GGA-PBEsol run on orthorhombic BaAlNiGe2 in F222 finished: mass density = 6.188 g/cm^3, mean nearest-neighbor separation = 2.664 angstrom, average distance d_avg from Al to the 4 nearest atoms = 2.503 angstrom, average distance d_avg from Ni to the 4 nearest atoms = 2.503 angstrom
PBEsol+DMFT run on tetragonal RuCuZn2 in P4/mmm finished: largest long-lived d-shell local moment in the paramagnetic state = 0.140 μ_B, instantaneous d-shell moment (maximum over sites) = 1.347 μ_B, quasiparticle mass enhancement = 1.204
r²SCAN run on Ga2Al2P3Sb in C2, on the lattice of Ga2Al2As3Sb (remark: without LO-TO splitting) finished: top zone-centre optical mode = 383 cm-1
Tersoff (force field) run on trigonal Si5C in P3m1, +0.8% biaxial strain parallel to (0001) finished: cell volume per atom = 16.5 A^3/atom
vdW-DF2 run on triclinic ZnTlAlSeTe3 in P1 (remark: without LO-TO splitting) finished: top zone-centre optical mode = 295 cm-1
r²SCAN run on tetragonal LaOBr in P4/nmm finished: cell volume per atom = 21.8 A^3/atom; vs observed: volume 21.31 Å³/atom (diffraction)
PET-OMAD-S (machine-learned potential) run on orthorhombic ordered InP0.6Sb0.4 in Imm2 finished: formation energy = -0.12 eV/atom
r²SCAN+rVV10 run on ZrNiCuSi2 in I-4m2 (remark: doubtful: it includes the strain energy of another functional's geometry) finished: formation energy = -0.71 eV/atom
r²SCAN run on alpha-Ta finished: cell volume per atom = 18.1 A^3/atom; vs observed: volume 18.01 Å³/atom (diffraction)
r²SCAN0 run on monoclinic HgMoO4 in C2/c, +2.4% axial strain along [100] at fixed cross-section finished: computed band gap = 4.47 eV
r²SCAN run on Ga2AlB3N2Sb4 in Cm finished: cell volume per atom = 17.8 A^3/atom
GGA-PBEsol run on orthorhombic MgCuZn3O5 in Imm2 finished: formation energy = -1.50 eV/atom